Computed values

We ran PET-MAD-S 1.6 (machine-learned potential) on Mo₄Ag (Fmmm) (+3% uniaxial strain parallel to [010]) and found that its volume is 16.3 Å³ per atom.

We ran DFT-LDA on tungstic oxide (WO₃) (Pm3̄m) (-2% equibiaxial strain in (110)) and found that its energy relative to the unstrained cell is 16.50 meV/atom and its mean in-plane stress, positive in tension is -10.21 GPa.

When NiNbS4 (P-6m2) is calculated with vdW-DF-cx, the theoretical band gap is 0.00 eV.

We ran GGA-PBE on Lu₃CuS₃Te₂ (P6̄2m) and found that its density is 4.762 g/cm³, its mean distance to the nearest neighbour is 2.483 Å, its lattice constant a is 9.380 Å, its lattice constant c is 4.301 Å and its mean distance from the Lu site to its 2 nearest neighbours is 2.517 Å.

When Ti₂RhAl (P4/mmm) is calculated with MACE-MPA-0 (machine-learned potential) (remark: doubtful: it relaxed to a cell whose proportions differ from the given one's by over 8%), the elastic constant C44 is 72.28 GPa and the Poisson's ratio (Hill average) is 0.391.

When Cs2HfCl6 (Fm-3m) is calculated with HSE03, the theoretical band gap is 5.35 eV. In the lab, it shows an optical gap of 5.6 eV (powder, photoluminescence excitation maximum of the intrinsic 375 nm emission).

We ran GGA-PBEsol on ordered In₁.₅Ga₀.₅O₃ (R3) (+0.75% equibiaxial strain in (0001)) and found that its volume is 11.9 Å³ per atom.

We ran PET-OMat-S (machine-learned potential) on sodium niobium oxide (NaNbO₃) (R3m) and found that its volume is 13.1 Å³ per atom. Experimentally, NaNbO3 (Pbcm) has a volume of 11.88 Å³/atom (diffraction).

When Ge₅Si (Imm2) (+1.5% equibiaxial strain in (001)) is calculated with GFN1-xTB (tight binding) (remark: without LO-TO splitting), the highest zone-center phonon frequency is 302 cm⁻¹.

When CuAu-ordered Ga2AsSb (P-4m2) is calculated with DFT-LDA, the volume is 25.0 Å³ per atom.

We ran DFT-LDA on LaScAl₂O₆ (Imm2) (+4.5% equibiaxial strain in (010)) and found that its theoretical smallest direct gap is 3.493 eV.

When NbAl3 (Cmmm) is calculated with GGA-PBEsol, the lowest optical phonon at the zone centre (negative if imaginary) is 62.53 cm⁻¹.